First-principles data

DFT-LDA gives BiVS4 (P2/m) (+1% biaxial strain in the (100) plane) a computed energy gap of 0.00 eV.
mBJ gives La1 Li1 Mo2 O8 (I-4) a computed energy gap of 4.12 eV.
DFT (PBE) predicts that Hf1 Pd1 Pt1 Si2 Zr1 (Pmc2<sub>1</sub>) has a computed energy gap of 0.00 eV.
PBE+D3(BJ) gives Cd3MgS4 (Cmmm) a computed energy gap of 0.23 eV.
RPBE predicts that Li1 Na2 S6 Sc3 (P2/m) (P = 10 GPa) has a computed energy gap of 0.00 eV.
DFT (PBE) gives Cr2 O6 Te1 (P4<sub>2</sub>/mnm) ((001) in-plane biaxial strain of +0.75%) (remark: not the ground state) a computed energy gap of 0.00 eV.
HSE06@PBE gives MgZn3O4 (Pm) a computed energy gap of 3.10 eV. Experiment gives Mg0.25Zn0.75O (alloy, wurtzite, P63mc) a band gap of 3.8 eV (film, 300 K, optical absorption).
r2SCAN meta-GGA predicts that Ba1 Ca1 O6 Sn2 (P4/mmm) has a computed energy gap of 1.56 eV.
DFT (PBEsol) gives YIn2N3 (P-3m1) a computed energy gap of 0.92 eV.
HSE06@PBE predicts that GaAlN2 (P3m1) (+0.5% biaxial strain in the (0001) plane) has a computed energy gap of 4.06 eV.
HSE03 predicts that S1 Se1 V1 (P-6m2) (using the WSeS cell parameters) has a computed energy gap of 0.00 eV.
DFT (PBEsol) gives hcp Co a computed energy gap of 0.00 eV. As measured, it has a band gap of 0 eV (a metal, no gap).
HSE06 hybrid DFT predicts that Cd1 S2 Sn1 (P-6m2) (using the SnHgS<sub>2</sub> cell parameters) has a computed energy gap of 0.97 eV.
DFT (PBEsol) predicts that Cd1 S2 Zn1 (P-4m2) (ordered P-4m2 structure) has a computed energy gap of 1.21 eV.
SCAN predicts that Mo1 S1 Se1 (P-6m2) ((0001) in-plane biaxial strain of -0.75%) has a computed energy gap of 0.88 eV. Experimentally, Mo1 S1 Se1 (P3m1) has a band gap of 1.96 eV (film, 1 layer, 13 K, scanning tunnelling spectroscopy).
DFT-LDA predicts that Bi1 Mg2 (I4/mmm) has a computed energy gap of 0.00 eV.
DFT (PBEsol) gives Ru4 Si1 Sn3 (R3) a computed energy gap of 0.00 eV.
HSE03 gives YInGaN3 (C2/m) a computed energy gap of 1.49 eV.
DFT (PBEsol) predicts that orthorhombic AgAlO<sub>2</sub> (+2.4% biaxial strain in (010), no Poisson relaxation) has a computed energy gap of 0.73 eV. Measurements on unstrained AgAlO2 (Pna21) find a band gap of 2.83 eV.
HSE06@PBE gives Cd6 S5 Se1 (P3m1) a computed energy gap of 1.71 eV.
DFT-LDA gives Cd2 Se1 Te1 (P3m1) ((0001) in-plane biaxial strain of +0.8%) (remark: doubtful: the gap is so narrow that the bands may be crossed or inverted) a computed energy gap of 0.04 eV.
GW (G0W0@PBE) predicts that rhombohedral CsGeBr3 (R3m) (-1% biaxial strain in the (0001) plane) has a computed energy gap of 2.62 eV.
r2SCAN meta-GGA gives Mo3 S8 Ta1 (P-6m2) ((0001) in-plane biaxial strain of -1.5%) a computed energy gap of 0.00 eV.
r2SCAN meta-GGA predicts that Nb2W3 (Fmmm) (+3% biaxial strain in the (001) plane) has a computed energy gap of 0.00 eV.